Computed values

| Crystal | Symmetry | expt. | Functional | Mean atomic volume [Å³/atom] |
|---|---|---|---|---|
| tetragonal ZnGa2SnAs4 | I-42m, #121 | - | HSE06+D3 | 23.2 |
| hexagonal Sr4NiCu3 | P-6m2, #187 | - | r2SCAN | 30.6 |
| Bi2Co3O9 | I23 | - | r2SCAN | 11.6 |
| rhombohedral (H3O)2TeCl6 | R-3, #148 | - | r2SCAN | 18.0 |
| AlCr2V3O12 | C2/m | - | r2SCAN+U | 11.1 |
| orthorhombic Hg(NH2)Cl | Pmma, #51 | - | rev-vdW-DF2 | 15.2 |
| monoclinic TlTe2O6 | C2/m, #12 | - | r2SCAN | 14.7 |
| orthorhombic CdIn2GeN4 | Pmn21, #31 | - | r2SCAN | 14.3 |
| hexagonal Ni3Ge | P63/mmc, #194 | - | r2SCAN | 11.0 |
| cubic ordered Hf0.75Ti0.25N | Pm-3m, #221 | - | r2SCAN | 11.2 |
| rhombohedral TlBi | R-3m, #166 | - | r2SCAN | 31.8 |
| tetragonal PbCdTe2 | I-42d, #122 | - | r2SCAN | 41.3 |
| monoclinic LiYMgWN4 | Pc, #7 | - | r2SCAN | 13.8 |
| rhombohedral Re3CN | R-3m, #166 | - | r2SCAN | 11.1 |
| hexagonal BeS | P63mc, #186 | - | r2SCAN | 14.4 |
| rhombohedral Rb4Au7Sn2 | R-3m, #166 | volume = 29.88 Å³/atom (diffraction) | r2SCAN | 30.4 |
| hexagonal RhTe | P63/mmc, #194 | volume = 19.51 Å³/atom (diffraction) | vdW-DF-cx | 19.7 |
| triclinic (NO)(PF6) | P1, #1 | - | r2SCAN+rVV10 | 11.3 |
| triclinic Be2Ga4Sn2GeO14 | P1, #1 | - | HSE06 | 9.8 |
| cubic Na16PtSn4Te12 | I23, #197 | - | HSE06 | 31.0 |
| GaAl4As5 | Cmc21 | - | HSE06 | 23.0 |
| Sn2S3 | P63/mmc | Sn2S3 (Pnma): volume = 23.34 Å³/atom (diffraction) | vdW-DF-cx | 23.0 |
| tetragonal HgSiO3 | I-4, #82 | - | r2SCAN0 | 19.5 |
| chalcopyrite CuBSe2 | I-42d | - | r2SCAN | 16.9 |